Computed values

Compound & Symmetry & System & Functional & Remark & Result & lab value \\
\hline
MnFe2Ni3 & P2/m & - & MEAM (force field) & - & lowest Γ-point phonon frequency excluding acoustic modes (imaginary reported as negative) 59.93 cm^-1 & - \\
Si6Ge3CSn2 & P1 & +2% biaxial strain in the (010) plane & PET-MAD-S 1.6 (machine-learned potential) & - & strain energy per atom 8.500 meV per atom; average in-plane stress (tensile positive) 3.195 GPa & - \\
ZrMo2N3 & P-3m1, no. 164 & -2% biaxial strain parallel to (0001) & PBE & - & ε_⊥ (normal to the (0001) plane) 1.424 % & - \\
B3AlN2P2 & P3m1 & - & MACE-MPA-0 (machine-learned potential) & - & lowest Γ-point phonon frequency excluding acoustic modes (imaginary reported as negative) 133.1 cm^-1 & - \\
InTaScC & P-6m2, no. 187 & P-6m2 ordered phase, 0% dissimilar pairs & RPBE & doubtful: it includes the strain energy of another functional's geometry & E − E(P-6m2 order, 33% unlike pairs) 82.45 meV per atom & - \\
FeCrSe2 & P-4m2, no. 115 & - & rev-vdW-DF2 & - & net spin moment 0.64 μB/atom & - \\
Hf8N5 & P-4m2, no. 115 & +1.2% uniaxial strain parallel to [001] & r2SCAN & - & average transverse strain -0.272 % & - \\
InGaSb2 & C222 & +4.5% shear strain between [010] and [100] & LDA & - & near-Fermi-level density of states (DOS, window half-width ≈ 0.4 eV) 0.407 states/eV per atom & - \\
ordered GeTe0.5Se0.5 & Pmc2_1, no. 26 & - & vdW-DF-C09 & doubtful: it includes the strain energy of another functional's geometry & E_form -0.17 eV per atom & - \\
Ir2Co3Cr3 & P-6m2, no. 187 & +0.8% biaxial strain parallel to (0001) & r2SCAN & - & near-Fermi-level density of states (DOS, window half-width ≈ 0.2 eV) 1.029 states/eV per atom; strain energy per atom 2.888 meV per atom; average in-plane stress (tensile positive) 4.773 GPa & - \\
ordered Zr0.5Ti0.5O2 & I-4m2, no. 119 & -3% uniaxial strain parallel to [001] & CHGNet 0.3.0 (machine-learned potential) & - & lowest Γ-point phonon frequency excluding acoustic modes (imaginary reported as negative) -228.9 cm^-1 & - \\
Zn2Be2STe3 & Cm, no. 8 & +3% biaxial strain parallel to (001) & MACE-MPA-0 (machine-learned potential) & - & strain energy per atom 11.85 meV per atom; average in-plane stress (tensile positive) 2.611 GPa & - \\
hexagonal molybdenum phosphide & - & - & PBEsol & - & cell parameter a 3.206 Å; c-axis lattice parameter 3.170 Å; calculated density 7.470 g/cm^3; average distance from each atom to its closest neighbor 2.437 Å; minimum Mo–neighbor distance d_min 2.437 Å & a = 3.23 Å (hP2), density 7.34 g/cm³ (hexagonal, 298 K) \\
MgSbF5 & P2_1/c, no. 14 & +1.6% biaxial strain parallel to (010) & PBE & - & cell parameter a 5.733 Å; cell length b 10.05 Å; c-axis lattice parameter 8.253 Å; calculated density 3.883 g/cm^3; average distance from each atom to its closest neighbor 2.010 Å; minimum distance from Sb to its nearest neighbors 2.026 Å & - \\
2H-MoTe2 & P63/mmc & +1% biaxial strain in the (0001) plane & rev-vdW-DF2 & - & calculated E_g (direct) 0.950 eV & unstrained MoTe2 (P63/mmc): smallest direct gap 1.03 eV (room-temperature photoluminescence) \\
AlGa2P2As & P3m1, no. 156 & - & PBEsol & - & bulk elastic modulus 80 GPa & - \\
ZnCaCs2Br6 & Fm-3m, no. 225 & - & PBE & - & calculated energy band gap 2.49 eV & - \\
VMo3Se4Te4 & Cm, no. 8 & +0.5% uniaxial strain parallel to [100] & vdW-DF-C09 & - & near-Fermi-level density of states (DOS, window half-width ≈ 0.4 eV) 0.458 states/eV per atom & - \\
mohite (dicopper tin trisulfide) & - & - & HSE06 & doubtful: the step to a band edge, which was taken from another method's bands, may not hold here & calculated energy band gap 0.53 eV & - \\
BiCd2Cl & R3m, no. 160 & - & PBEsol & - & calculated density 5.722 g/cm^3; average distance from each atom to its closest neighbor 2.793 Å; cell parameter a 4.797 Å; c-axis lattice parameter 20.50 Å; average distance from the Bi site to its 4 nearest neighbors 2.793 Å & - \\
B2S2Te & I4_1md, no. 109 & - & PET-MAD-S 1.6 (machine-learned potential) & - & lowest Γ-point phonon frequency excluding acoustic modes (imaginary reported as negative) 104.1 cm^-1 & - \\
Zn3Zr & Pm-3m, no. 221 & - & AM05 & - & average volume per atom 15.6 Å^3/atom & - \\
Ga4PAs2Sb & Cm, no. 8 & - & PET-OMat-S (machine-learned potential) & without LO-TO splitting & top zone-centre optical mode 330 cm^-1 & - \\
Ga2Al2SbPAs2 & C2 & - & LDA & doubtful: it includes the strain energy of another functional's geometry & relative energy vs. Fmm2 ordering 7.877 meV per atom & - \\
thallium fluoride & Fm-3m, no. 225 & - & r2SCAN & - & calculated energy band gap 2.36 eV & - \\
Sn2GeSiO8 & Cmmm & +1.5% uniaxial strain along [010] & PBEsol & - & maximum distance from Sn to its first-shell neighbors 2.114 Å; average transverse strain -0.116 % & - \\
Rh5Gd2C4 & Fmmm, no. 69 & - & PBE+U & - & E_form 0.08 eV per atom & - \\
AlSrLi3Te4 & P-43m, no. 215 & -1% biaxial strain parallel to (001) & LDA & - & average volume per atom 29.7 Å^3/atom & - \\
ordered W0.25Mo0.75Te2 & P-6m2, no. 187 & under uniaxial strain of +3% in the [0001] direction, other dimensions fixed & LDA & - & calculated E_g (direct) 0.951 eV & - \\
ruthenium tetroxide & C2/c, no. 15 & -1.6% uniaxial strain parallel to [001] & rev-vdW-DF2 & - & electron band mass 2.38 m_e & - \\
GaFe3O6 & R3, no. 146 & - & PBEsol & doubtful: it includes the strain energy of another functional's geometry & E_form -1.40 eV per atom & - \\
TaNbV & Imma & - & PET-OMat-S (machine-learned potential) & - & Voigt–Reuss–Hill shear modulus 44.14 GPa; modulus of elasticity (Hill average) 122.3 GPa & - \\